ordered Sr0.5Ca0.5AgP (P-3m1, no. 164) / M05-2X / calculated smallest direct gap 3.176 eV
CsCu2BiCl6 (R-3), -3% uniaxial strain along [0001] / hybrid DFT (HSE06) / calculated smallest direct gap 3.516 eV
Zn4CaSe5 (I-4m2, no. 119) / hybrid DFT (HSE06) / calculated smallest direct gap 2.399 eV
Zn2HgSe3 (Imm2, no. 44) / hybrid DFT (HSE06) / calculated smallest direct gap 1.362 eV
Zn2PN3 (Cmc21), +1% biaxial strain in the (010) plane / B1WC / calculated smallest direct gap 4.732 eV
LuAlO3 (LuAP) (P21/m, no. 11) / optB88-vdW / calculated smallest direct gap 4.197 eV
CaCO3 (calcium carbonate) (Imm2, no. 44) / hybrid DFT (HSE06) / calculated smallest direct gap 7.021 eV
tetragonal rutile tin dioxide / DFT (r2SCAN) / calculated smallest direct gap 1.732 eV; vs measured: band gap 3.6 eV (300 K, optical)
ordered Mg0.5Zn0.5S (I-42d, no. 122), +3% uniaxial strain along [110], other dimensions held / HISS / calculated smallest direct gap 4.283 eV / energy relative to the unstrained cell 6.565 meV/atom / uniaxial stress, positive in tension 3.278 GPa
ordered Hg0.25Zn0.75S0.5Se0.5 (Pm, no. 6), +3% uniaxial strain along [100], other dimensions held / hybrid DFT (HSE06) / calculated smallest direct gap 1.655 eV / energy relative to the unstrained cell 7.471 meV/atom / uniaxial stress, positive in tension 3.400 GPa
SrC2 (strontium carbide) (C2/m, no. 12) / hybrid DFT (HSE06) / calculated smallest direct gap 3.993 eV
Sr3Lu2Ag2O5Se2 (I4/mmm) / DD-RSH-CAM / calculated smallest direct gap 2.860 eV